Calculated properties

Q: What does r2SCAN give for ScMg2Ag (Fm-3m, cubic)?
A: The compression modulus is 59 GPa.

Q: What does r2SCAN+rVV10 give for SrEu2Zn (Cmcm, orthorhombic)?
A: The area-averaged γ of the equilibrium crystal shape (ECS) is 0.627 J m⁻², the surface area fraction of the dominant form on the equilibrium crystal shape is 21 %, the degree of flatness of the equilibrium particle shape is 1.08, the elongation of the Wulff shape is 1.02, the Wulff shape sphericity Ψ is 0.96 and the formation energy ΔE_f for a 5 nm crystallite is 0.078 eV per atom.

Task: estimate the the study of doping limits (r2SCAN, against HSE06's band edges) result for Sr2La2O5 (Cmcm, orthorhombic).
Answer: p-type pinning level E_pin − E_VBM 1.56 eV, n-type doping limit below the CBM 0.17 eV and lower of the two doping limits, each measured into the gap from its band edge 0.17 eV

Q: What does r2SCAN+rVV10 give for Nd2N (R-3m, rhombohedral) (remark: 4f moments left out)?
A: The max. atomic moment is 0.07 Bohr magnetons, the saturation magnetic polarisation J_s is 0.11 T and the absolute spin polarisation at the Fermi level is 13 %.

Q: What does r2SCAN give for Ag4CuF5 (I4/m, tetragonal)?
A: The magnetization M is 0.00 μB per atom.

Task: estimate the r2SCAN result for the (102) facet of chalcopyrite lithium aluminum telluride.
Answer: surface energy 0.42 J m⁻²

Q: What does HSE06 give for Cd2Si2AsP3 (C2, monoclinic)?
A: The calculated direct band gap is 1.92 eV, the density ρ is 4.26 g cm⁻³ and the signed distance to the hull of all other phases (positive above) is 4 meV per atom.

Q: What does r2SCAN+rVV10 give for dolomite calcium magnesium carbonate (R-3, rhombohedral)?
A: The cell volume per atom is 10.5 Å³/atom.
Experiment gives it a volume of 10.69 Å³/atom (diffraction).

Q: What does r2SCAN+rVV10 give for the (103) facet of lanthanum oxytelluride (La2O2Te) (I4/mmm, tetragonal) (remark: about 2.0 eV more on a face of like energy)?
A: The semilocal EA is 1.81 eV and the depth of the valence band maximum below the vacuum level in semilocal DFT is 4.26 eV.

Q: What does r2SCAN give for the (100) facet of Hf3O3N2 (Cmcm, orthorhombic)?
A: The surface energy is 1.34 J m⁻².

Task: estimate the r2SCAN result for SrAg5 (P6/mmm).
Answer: cell volume per atom 21.6 Å³/atom
In experiments on it, the volume is 21.47 Å³/atom (diffraction).

Task: estimate the optB86b-vdW result for HgP2 (P63/mmc, hexagonal).
Answer: magnetization M 0.00 μB per atom

Q: What does the study of doping limits (r2SCAN, against HSE06's band edges) give for Sr2CdO3 (C2/c, monoclinic)?
A: The n-type doping limit below the CBM is 0.43 eV.

Task: estimate the DD-RSH-CAM with spin-orbit coupling result for MgZn2Te3 (Cc, monoclinic).
Answer: calculated bandgap energy 2.84 eV

Q: What does r2SCAN give for UPt8 (I4/mmm, tetragonal)?
A: The magnetization M is 0.00 μB per atom.

Task: estimate the r2SCAN result for the (1-10) facet of Ca7Zn24PtO32 (P1, triclinic).
Answer: surface energy 0.80 J m⁻²